{"compound": "RbYRuH6", "space_group": "F-43m", "system": "on the lattice of KYRuH6", "method": "HSE06", "calculated electronic band gap [eV]": 3.50}
{"compound": "CaCu4In", "space_group": "F-43m", "method": "PET-OMAD-S (machine-learned potential)", "speed of sound (longitudinal, polycrystalline) [km s⁻¹]": 4.475, "aggregate shear-wave velocity VS [km s⁻¹]": 2.402, "Debye temperature ΘD from the average sound velocity [K]": 322.6}
{"compound": "Se4SnTi", "space_group": "C2/m", "method": "HSE06+D3(BJ)", "volume [Å³/atom]": 22.8}
{"compound": "AgCl3Mg", "space_group": "P-31m", "method": "GW (G₀W₀@r2SCAN)", "calculated electronic band gap [eV]": 5.42}
{"compound": "AlAs2Ga3InSb3", "space_group": "Cm", "system": "at 6 GPa", "method": "CAM-B3LYP", "calculated minimum direct energy gap [eV]": 4.100}
{"compound": "LaLiS2", "space_group": "P-3m1", "method": "PBEsol", "calculated electronic band gap [eV]": 2.09}
{"compound": "Fe5Ir", "space_group": "C2/m", "method": "HSE06", "D(E) averaged from about 0.2 eV below to about 0.2 eV above EF [states/eV per atom]": 0.366, "spin polarisation in the vicinity of the Fermi level [%]": -44.58, "largest atomic spin magnetic moment [Bohr magnetons]": 3.207}
{"compound": "CoSc4", "space_group": "I4/m", "method": "r2SCAN", "a-axis length [Å]": 8.052, "unit-cell edge length c [Å]": 3.223, "mass density [g/cm^3]": 3.795, "average nearest-neighbor distance [Å]": 2.693, "minimum first-shell distance around Co [Å]": 2.693, "maximum first-shell Co–neighbour separation r_max [Å]": 2.693}
{"compound": "F6ScTl", "space_group": "R-3", "system": "under uniaxial strain of +3.6% in the [0001] direction", "method": "PBEsol", "relative permittivity εr (electronic contribution, averaged over directions)": 2.562, "long-wavelength refractive index n∞ averaged over polarisation directions": 1.601}
{"compound": "CCuV2", "space_group": "R-3m", "system": "using the V2RhC cell parameters", "method": "r2SCAN", "electron-phonon resistivity at 300 K [μΩ-cm]": 37.0}
{"compound": "Au2BiIn2Sb", "space_group": "P-4m2", "method": "HSE06", "frequency of the lowest Γ-point optical mode (negative values denote imaginary frequencies) [cm^-1]": 42.73}
{"compound": "ZnSe (zinc selenide)", "space_group": "P3m1", "system": "under biaxial strain of +1% in the (0001) plane", "method": "PET-OMAD-S (machine-learned potential)", "volume [Å³/atom]": 22.7, "experimental value": "unstrained ZnSe (F-43m): volume = 22.55 Å³/atom (diffraction)"}
{"compound": "Sc2ZnO4", "space_group": "R3m", "system": "at 4 GPa", "method": "PET-OMat-S (machine-learned potential)", "average κL at 300 K [W m⁻¹ K⁻¹]": 6.949, "300 K lattice thermal conductivity (LTC) transverse to the c axis [W m⁻¹ K⁻¹]": 8.240, "κL along the c axis at 300 K [W m⁻¹ K⁻¹]": 4.368, "Tr(κL)/3 at 300 K with zero isotopic mass variance [W m⁻¹ K⁻¹]": 7.028}
{"compound": "BaLi2O4Ti", "space_group": "I-42m", "system": "under uniaxial strain of +0.75% in the [001] direction", "method": "PET-OMAD-S (machine-learned potential)", "strain-induced change in total energy [meV atom⁻¹]": 0.153, "uniaxial stress σ (positive in tension) [GPa]": 0.503}
{"compound": "AgBaLaS3", "space_group": "Cmcm", "method": "PBEsol", "aggregate shear-wave velocity VS [km s⁻¹]": 1.650, "Debye temperature ΘD from the average sound velocity [K]": 189.0}
{"compound": "Tl3VS4 (thallium vanadium sulfide)", "space_group": "I-43m", "method": "r2SCAN", "a-axis length [Å]": 7.590, "mass density [g/cm^3]": 6.018, "average nearest-neighbor distance [Å]": 2.509, "mean nearest-neighbor distance dNN(S) [Å]": 2.155, "experimental value": "a = 7.497 Å (cubic), density = 6.24 g/cm³ (cubic)"}
{"compound": "Al5Ru", "space_group": "P2/m", "method": "PBEsol", "calculated electronic band gap [eV]": 0.00}
{"compound": "CuGaRhTi", "space_group": "F-43m", "system": "under biaxial strain of +1.2% in the (111) plane", "method": "r2SCAN+rVV10", "volume [Å³/atom]": 13.9}
{"compound": "half-Heusler IrSbZr", "method": "HSE06", "incompressibility [GPa]": 169}
{"compound": "Al2NiRh", "space_group": "P3m1", "method": "optB88-vdW", "D(E) averaged from about 0.2 eV below to about 0.2 eV above EF [states/eV per atom]": 0.604, "Fermi velocity averaged over the Fermi surface [10⁵ m/s]": 3.994}
{"compound": "CdN2Ti", "space_group": "R-3m", "method": "PBEsol", "volume [Å³/atom]": 11.1}
{"compound": "A-type actinium oxide", "system": "at 8 GPa", "method": "PBEsol", "volume [Å³/atom]": 16.6, "experimental value": "Ac2O3 (P-3m1) at ambient pressure: volume = 18.16 Å³/atom (diffraction)"}
{"compound": "La3Sn", "space_group": "Pm-3m", "method": "PET-MAD-S 1.6 (machine-learned potential)", "formation energy from the elements [eV/atom]": -0.52}
{"compound": "MgFeF6", "space_group": "R-3", "system": "+0.8% biaxial strain in the (0001) plane", "method": "r2SCAN", "remark": "doubtful: two programs disagree under PBEsol", "a-axis length [Å]": 5.070, "unit-cell edge length c [Å]": 13.17}